Simulation summary

[GGA-PBEsol] ordered In₀.₅Al₀.₅P [P4̄m2, No. 115]: cell length a = 4.008 Å, c-axis lattice parameter = 5.665 Å, volumetric mass density = 3.718 g/cm3, average distance from each atom to its closest neighbor = 2.420 Å, d_min(P–first shell) = 2.385 Å, maximum distance from P to its first-shell neighbors = 2.527 Å
[r²SCAN] Mg₂ZnO₃ [P3m1, No. 156], P3m1-type order, 17% pairs of dissimilar atoms: cell length a = 3.266 Å, c-axis lattice parameter = 15.33 Å, volumetric mass density = 3.799 g/cm3, average distance from each atom to its closest neighbor = 1.970 Å
[r²SCAN] beta-Fe₂PO₅ [I4₁/amd, No. 141]: cell length a = 5.341 Å, c-axis lattice parameter = 12.48 Å, volumetric mass density = 4.152 g/cm3, average distance from each atom to its closest neighbor = 1.726 Å, d_min(P–first shell) = 1.529 Å, maximum distance from P to its first-shell neighbors = 1.529 Å; vs measured: a = 5.342, c = 12.485 Å (17 K, diffraction); Fe2PO5 (Pnma): density 4.18 g/cm³ (single crystal, direct density measurement)
[GGA-PBE] Ru₅Pt₃ [Pmm2, No. 25], +1% [100] uniaxial strain: cell length a = 2.782 Å, unit-cell edge length b = 4.371 Å, c-axis lattice parameter = 9.562 Å, volumetric mass density = 15.57 g/cm3, average distance from each atom to its closest neighbor = 2.687 Å, d_min(Pt–first shell) = 2.683 Å
[GGA-PBEsol] Mg4GeSiO8 [P3m1], +1.6% uniaxial strain along [0001]: cell length a = 5.946 Å, c-axis lattice parameter = 4.949 Å, volumetric mass density = 3.572 g/cm3, average distance from each atom to its closest neighbor = 1.814 Å, d_min(Ge–first shell) = 1.738 Å, maximum distance from Ge to its first-shell neighbors = 1.792 Å
[r²SCAN] ordered Mg₀.₂₅Cd₀.₂₅Zn₀.₅S [P3m1, No. 156], -2% equibiaxial strain in (0001): cell length a = 3.857 Å, c-axis lattice parameter = 13.15 Å, volumetric mass density = 3.878 g/cm3, average distance from each atom to its closest neighbor = 2.360 Å, d_min(Zn–first shell) = 2.318 Å, maximum distance from Zn to its first-shell neighbors = 2.358 Å
[GGA-PBEsol] LaScAl2O6 [Imm2], +3% biaxial strain in the (010) plane: cell length a = 5.450 Å, unit-cell edge length b = 7.238 Å, c-axis lattice parameter = 5.372 Å, volumetric mass density = 5.231 g/cm3, average distance from each atom to its closest neighbor = 1.973 Å, d_min(Sc–first shell) = 2.157 Å
[GGA-PBEsol] Lu₂FeCoC₂ [Pmmm, No. 47], -1.2% equibiaxial strain in (100): cell length a = 3.554 Å, unit-cell edge length b = 3.560 Å, c-axis lattice parameter = 6.421 Å, volumetric mass density = 9.989 g/cm3, average distance from each atom to its closest neighbor = 1.984 Å, d_min(Fe–first shell) = 1.780 Å